| Crystal | Symmetry | Case | Theory | Remark | Result | expt. |
|---|---|---|---|---|---|---|
| TlLi2AsI6(11-20) slab | R-3, no. 148 | 10.8 Å thick film | HSE06 hybrid DFT | - | mean distance to the nearest neighbour 2.849 Å; distance between the film's outermost nuclei 10.19 Å; shortest distance between two atoms 2.627 Å | - |
| IrMn2N | P-6m2, no. 187 | substitutional cobalt impurity at the manganese site (Co_{Mn}), substitution level 1/18 | r2SCAN meta-GGA | - | density of states within about 0.4 eV of the Fermi level 1.005 states/eV per atom | - |
| ZnIr3Sc2(11-20) slab | P-3m1, no. 164 | 13.3 Å thick film | DFT (PBEsol) | - | surface energy 2.1 J/m2 | - |
| RhNb | P2/m, no. 10 | - | OFR2 | - | density of states within about 0.4 eV of the Fermi level 0.970 states/eV per atom | - |
| Ir2Ta | P-1, no. 2 | - | PET-OMat-S (machine-learned potential) | - | volume 16 Å³/atom | - |
| CoPtSn8 | C222 | - | DFT (PBEsol) | - | volume 22 Å³/atom | - |
| NiI3 | P321, no. 150 | - | DFT (PBEsol) | - | formation energy -0.2 eV/atom | - |
| Mn12Ge2SnSi | Fm-3, no. 202 | - | DFT (PBEsol) | - | volume 11 Å³/atom | - |
| MnSr2O3Cl(100) slab | P4/nmm, no. 129 | 5.8 Å thick film | HSE06 hybrid DFT | - | calculated band gap 1.5 eV | - |
| In2Tl3I5 | C2/m, no. 12 | - | r2SCAN meta-GGA | doubtful | mean electron effective mass 0.30 m_e | - |
| Ga7N2P3As2 | P1, no. 1 | substitutional sulfur impurity at the nitrogen site (S_{N}) (site 2 of 2), substitution level 1/4 | HSE06 hybrid DFT | - | calculated widest gap near the Fermi level 0.788 eV; calculated gap between filled and empty levels 0.000 eV | - |
| Au2Y | I4/mmm, no. 139 | - | HSE06 hybrid DFT | doubtful: it includes the strain energy of another functional's geometry | formation energy -0.9 eV/atom | formation enthalpy = -253.8 kJ/mol, or -0.8768 eV/atom (high-temperature direct synthesis calorimetry) |
| U4Sb4Bi3As | I-42m, no. 121 | - | PET-OMat-S (machine-learned potential) | - | formation energy -0.2 eV/atom | - |
| ReCl2Br2 | Immm | neutral Cl-on-Br antisite (site 1 of 2), 30-atom cell | DFT-LDA | - | net spin moment of the cell 0.000 μB; largest spin moment on one atom 0.765 μB | - |
| MnGeCl4 | C2/m | - | r²SCAN+rVV10 | - | mean spacing of the layers 5.789 Å | - |
| Sn4Ge11Si | P3m1, no. 156 | neutral antisite germanium on the tin sublattice (Ge_{Sn}) (site 1 of 4), 48-site supercell | r2SCAN meta-GGA | - | mean outward shift of the defect site's first shell of neighbours -0.136 Å; largest shift of a host atom 0.143 Å | - |
| Ba3Au2Ge4 | C2/m | (110) surface, 8.3 Å film | r2SCAN meta-GGA | - | mean distance to the nearest neighbour 2.728 Å; distance between the film's outermost nuclei 6.837 Å; shortest distance between two atoms 2.386 Å | - |
| Al4GaFe7 | P-3m1, no. 164 | substitutional tin impurity at the aluminum site (Sn_{Al}) (next to 1 Al, 10 Fe and 3 Ga), substitution level 1/12 | HSE06 hybrid DFT | doubtful: the run may have ended in a false, metastable or unconverged electronic or spin state | density of states within about 0.4 eV of the Fermi level 0.266 states/eV per atom; spin polarisation near the Fermi level -33.93 %; net spin moment of the cell 51.99 μB; largest spin moment on one atom 2.856 μB | - |
| MnC4N6 | P42/mnm | P substituting for N (next to 1 C), 1 in 24 | r2SCAN meta-GGA | not the ground state | substitution energy 1.6 eV | - |
| CuAg3Pd12 | P4/mmm, no. 123 | neutral silver vacancy defect (Vac_{Ag}) (site 1 of 2), 32-site supercell | r²SCAN+D3(BJ)-ATM | - | density of states within about 0.4 eV of the Fermi level 0.928 states/eV per atom | - |
| KBaBi | - | (11-20) film, about 12 Å thick, with Au for the outermost K | EV93 | doubtful | work function 2.7 eV | - |
| AlNiCoFe | F-43m, no. 216 | substitutional ruthenium impurity at the cobalt site (Ru_{Co}), substitution level 1/8 | DFT (PBEsol) | - | substitution energy 0.2 eV | - |
| SrHfPd2 | P4/mmm | (110) surface, 9.6 Å film | r2SCAN meta-GGA | - | density of states within about 0.2 eV of the Fermi level 0.681 states/eV per atom | - |
| MgHgSe2 | I-42d | (110) surface, 6.4 Å film | DFT (PBEsol) | - | surface energy 0.4 J/m2 | - |
| Ca2Sr2SiGe | Imma, no. 74 | - | r2SCAN meta-GGA | - | formation energy -0.6 eV/atom | - |
| CoRuVMg | F-43m, no. 216 | neutral ruthenium vacancy defect (Va_{Ru}), 32 atoms per supercell, pure elements as reference | MACE-MPA-0 (machine-learned potential) | - | formation energy 1.3 eV | - |
| rock salt gallium nitride | Fm-3m, no. 225 | substitutional sodium impurity at the gallium site (Na_{Ga}), substitution level 1/27 | HSE06 hybrid DFT | doubtful: it includes the strain energy of another functional's geometry | substitution energy 3.5 eV | - |
| ZnCd2BeS4(11-20) slab | R3m, no. 160 | 9.6 Å thick film | vdW-DF2 | doubtful: it includes the strain energy of another functional's geometry | surface energy 0.2 J/m2 | - |
| Ga4CoRu2Sc | R-3m, no. 166 | - | r2SCAN meta-GGA | - | density of states within about 0.4 eV of the Fermi level 0.380 states/eV per atom | - |
| Ni2ZrSi2 | I4/mmm, no. 139 | substitutional palladium impurity at the zirconium site (Pd_{Zr}), substitution level 1/5 | vdW-DF2 | - | density of states within about 0.4 eV of the Fermi level 0.572 states/eV per atom | - |
| Cd3BeS2Te2 | R3m, no. 160 | - | SevenNet-l3i5 (machine-learned potential) | - | volume 28 Å³/atom | - |
| Cs2InCrI5Cl | I4mm | - | r2SCAN meta-GGA | not the ground state; doubtful: the cell and its end members may not have kept one structure | energy of mixing from Cs2InCrCl6 and Cs2InCrI6 in the Fm-3m structure 8.740 meV/atom | - |